Computed values

Experimentally, PtP2 (Pa-3) has a = 5.696 Å. Calculations on pyrite PtP₂ with r2SCAN meta-GGA yield an a of 5.722 Å. With r2SCAN meta-GGA, we obtain for Mo on the Sc site (Mo_{Sc}) in LaSc₂O₄ (I4₁/amd) (sublattice concentration 1/8) an a of 6.547 Å, a lattice parameter c of 9.313 Å, an average nearest-neighbor distance at the 6-coordinate dopant site of 2.455 Å and a relative change in volume per atom of -0.348 %. Calculations on CrPd₉Au₂ (P4/mmm) with r2SCAN meta-GGA (remark: not the ground state) yield an a of 3.930 Å and a lattice parameter c of 11.85 Å. Calculations on ZnTiNb2O8 (P2) with r2SCAN meta-GGA yield an a of 4.699 Å, a cell length b of 5.687 Å and a lattice parameter c of 4.958 Å. With r2SCAN+rVV10, we obtain for Mo₂VReTe₈ (Imm2) an a of 3.529 Å, a cell length b of 28.22 Å and a lattice parameter c of 6.127 Å. With r2SCAN meta-GGA, we obtain for Hf₃Ni₂Zn (P4/mmm) an a of 3.182 Å, a lattice parameter c of 9.681 Å, a calculated density of 12.17 g/cm³, an avg. NN distance r_NN of 2.742 Å and an average distance from Hf to its 14 nearest neighbors of 2.953 Å. Calculations on Zn on the Al site (Zn_{Al}) in LaRhAl₄Si₂ (P4/mmm) (sublattice concentration 1/16) with r2SCAN meta-GGA yield an a of 4.235 Å, a lattice parameter c of 8.087 Å, an average nearest-neighbor distance at the 9-coordinate dopant site of 2.767 Å and a relative change in volume per atom of -0.092 %. Calculations on InAl₄As₃Sb₂ (C2) with r2SCAN meta-GGA yield an a of 13.23 Å, a cell length b of 5.950 Å and a lattice parameter c of 9.394 Å. With r2SCAN meta-GGA, we obtain for Nb₃Co₄Ge₄ (Immm) an a of 3.765 Å, a cell length b of 6.473 Å, a lattice parameter c of 12.43 Å, a calculated density of 8.827 g/cm³, an avg. NN distance r_NN of 2.421 Å and an average distance from Nb to its 6 nearest neighbors of 2.731 Å. With r2SCAN meta-GGA, we obtain for Hf₃MnN (Cmcm) an a of 3.260 Å, a cell length b of 11.20 Å, a lattice parameter c of 8.497 Å, a calculated density of 12.94 g/cm³, an avg. NN distance r_NN of 2.325 Å and a closest atom–atom distance of 2.230 Å. With GGA-PBEsol, we obtain for Lu on the Sc site (Lu_{Sc}) (next to 8 Co) in Sc₄RuCo₃ (P4/mmm) (sublattice concentration 1/16) an a of 3.112 Å, a lattice parameter c of 12.37 Å, an average nearest-neighbor distance at the 8-coordinate dopant site of 2.713 Å and a relative change in volume per atom of 0.783 %. With r2SCAN meta-GGA, we obtain for BaSrGeS₄ (P2₁/m) an a of 6.785 Å, a cell length b of 6.789 Å, a lattice parameter c of 8.580 Å, a calculated density of 3.768 g/cm³, an avg. NN distance r_NN of 2.461 Å and a ∠(a, c) of the conventional cell of 108.3 degrees. Calculations on Ag on the Mg site (Ag_{Mg}) in BaMgGa (P4/nmm) (sublattice concentration 1/8) with r2SCAN meta-GGA yield an a of 4.750 Å, a lattice parameter c of 8.049 Å, an average nearest-neighbor distance at the 4-coordinate dopant site of 2.804 Å and a relative change in volume per atom of -0.872 %. Calculations on DyCuSb₂ (P4/nmm) with GGA-PBEsol yield an a of 4.294 Å and a lattice parameter c of 9.500 Å. Calculations on Sc₃ZnO (Pm3̄m) with r2SCAN meta-GGA yield an a of 4.346 Å. With GGA-PBEsol, we obtain for Ru on the Rh site (Ru_{Rh}) in Fe₅RhPt₂ (I4/mmm) (sublattice concentration 1/4) an a of 5.268 Å, a lattice parameter c of 7.295 Å, an average nearest-neighbor distance at the 12-coordinate dopant site of 2.605 Å and a relative change in volume per atom of -0.396 %. With r2SCAN meta-GGA, we obtain for CdGaSbSe (R3m) an a of 4.328 Å and a lattice parameter c of 21.34 Å. Calculations on SrScSb (P4/nmm) with r2SCAN meta-GGA yield an a of 4.574 Å and a lattice parameter c of 8.644 Å. Calculations on a 2D sheet of PtPd₂Te₃Se₃ with HSE06 hybrid DFT yield an a of 6.631 Å and a thickness excluding van der Waals radii of 2.682 Å. With GGA-PBEsol, we obtain for ordered Sn₀.₃Ge₀.₁Si₀.₆ (Cm) an a of 7.084 Å, a cell length b of 4.090 Å and a lattice parameter c of 16.93 Å. With r2SCAN meta-GGA, we obtain for Zn on the Cu site (Zn_{Cu}) in Zr₃NiCu₂Al₃ (P31m) (sublattice concentration 1/6) an a of 6.532 Å, a lattice parameter c of 3.981 Å, an average nearest-neighbor distance at the 9-coordinate dopant site of 2.737 Å and a relative change in volume per atom of 0.499 %. With r2SCAN+rVV10, we obtain for PbFAt (P4/nmm) an a of 4.239 Å, a lattice parameter c of 9.298 Å, a calculated density of 8.668 g/cm³, an avg. NN distance r_NN of 2.848 Å and an average spacing between neighboring layers of 9.298 Å. Calculations on Zn on the In site (Zn_{In}) (site 2 of 6) in In₆Se₅S (P3m1) (sublattice concentration 1/18) with r2SCAN+D3(BJ) yield an a of 4.004 Å, a lattice parameter c of 24.71 Å, an average nearest-neighbor distance at the 4-coordinate dopant site of 2.496 Å and a relative change in volume per atom of -1.392 %. Calculations on As on the Se site (As_{Se}) (site 4 of 5) in Hf₂Zr₂S₃Se₅ (P1) (sublattice concentration 1/10) with r2SCAN+D3(BJ) yield an a of 3.703 Å, a cell length b of 6.436 Å, a lattice parameter c of 12.67 Å, an average nearest-neighbor distance at the 3-coordinate dopant site of 2.664 Å and a relative change in volume per atom of -1.071 %.